Simulation summary

## tetragonal V4Mo3Al (space group No. 123)
DFT-PBEsol results
average volume per atom: 14.0 Å^3/atom

## monoclinic K7NaPb4Cl16 (space group No. 8)
r²SCAN+rVV10 results
average volume per atom: 30.0 Å^3/atom

## LaTe2 (space group P-3m1)
vdW-DF3-opt2 results
average volume per atom: 38.9 Å^3/atom
measured: LaTe2 (P4/nmm): volume = 31.74 Å³/atom (diffraction)

## rock-salt ZnO
DFT (r2SCAN) results
average volume per atom: 9.7 Å^3/atom
measured: ZnO (P63mc): volume = 11.90 Å³/atom (293 K, diffraction)